Al$_{2}$SnZnMg in I4mm, no. 107 by r²SCAN+SOC => volume 20.4 Å³ per atom
CoFeB$_{2}$ in Amm2, no. 38, biaxially strained by +2% in the (100) plane by DFT-PBEsol => volume 7.8 Å³ per atom
NbSeS in P$\bar{3}$m1, no. 164, ordered, space group P$\bar{3}$m1, 25% unlike pairs by GFN1-xTB (tight binding) => volume 16.3 Å³ per atom
GaNbHf$_{2}$ in Cmcm, no. 63 by PET-OMat-S (machine-learned potential) => volume 19.2 Å³ per atom
Hf$_{2}$CAs in P6$_{3}$/mmc, no. 194 by HISS => volume 15.7 Å³ per atom
Bi$_{2}$Si$_{3}$O$_{9}$ in P6$_{3}$/m, no. 176, biaxially strained by -0.75% in the (10$\bar{1}$0) plane by DFT-r2SCAN => volume 13.6 Å³ per atom
GaInMn$_{2}$ in P4/mmm, no. 123 by TM => volume 14.8 Å³ per atom
AlAsSiS in P3m1, no. 156, biaxially strained by -0.5% in the (0001) plane by HSE06+D3 => volume 22.7 Å³ per atom
CoCrTe in Cmcm, no. 63, at 4 GPa by vdW-DF3-opt1 => volume 16.7 Å³ per atom
Sc4Se in Cmce by SevenNet-0 (machine-learned potential) => volume 24.1 Å³ per atom
Ni$_{5}$Fe$_{3}$ in R$\bar{3}$m, no. 166, at 2.5 GPa by DFT-PBEsol => volume 10.5 Å³ per atom
Sb2O3 in Cmcm by optB88-vdW (remark: doubtful: it relaxed to a cell whose proportions differ from the given one's by over 8%) => volume 17.7 Å³ per atom; vs experimental value: Sb2O3 (Fd-3m): volume = 17.34 Å³/atom (diffraction)
ZrTi$_{3}$S$_{3}$Se$_{5}$ in Cm, no. 8, at 8 GPa by r²SCAN+D3(BJ) => volume 18.8 Å³ per atom
silver indium telluride in Pna2$_{1}$, no. 33 by DFT-PBEsol => volume 33.0 Å³ per atom; vs experimental value: AgInTe2 (I-42d): volume = 33.02 Å³/atom (diffraction)
Mo$_{4}$RuNb in Cmmm, no. 65 by DFT-HSE06 => volume 15.4 Å³ per atom
TiCrMn$_{2}$S$_{6}$ in R3, no. 146 by DFT-r2SCAN (remark: not the ground state) => volume 18.0 Å³ per atom
L12 titanium trialuminide by DFT (LDA) => volume 14.9 Å³ per atom
GaAgP$_{2}$Se$_{6}$ in P$\bar{3}$1c, no. 163, biaxially strained by +1% in the (0001) plane by HSE06+D3 => volume 24.4 Å³ per atom; vs experimental value: unstrained GaAgP2Se6 (P-31c): volume = 23.44 Å³/atom (diffraction)
indium(I) selenide in Fmm2, no. 42, at 3 GPa by PET-OMat-S (machine-learned potential) (remark: doubtful: it relaxed to a cell whose proportions differ from the given one's by over 8%) => volume 26.0 Å³ per atom
LuPt3Ge in P4mm by DFT-r2SCAN => volume 18.5 Å³ per atom
V$_{2}$GaAlO$_{8}$ in P$\bar{1}$, no. 2 by DFT-PBEsol => volume 9.4 Å³ per atom
LiScPb2O6 in R3 by DFT-PBEsol => volume 12.6 Å³ per atom
Pd$_{4}$MnTi$_{3}$ in P4/mmm, no. 123, biaxially strained by -2.4% in the (001) plane by SG4 => volume 14.3 Å³ per atom
IrSr$_{2}$CdO$_{5}$ in Immm, no. 71 by DFT-r2SCAN => volume 14.5 Å³ per atom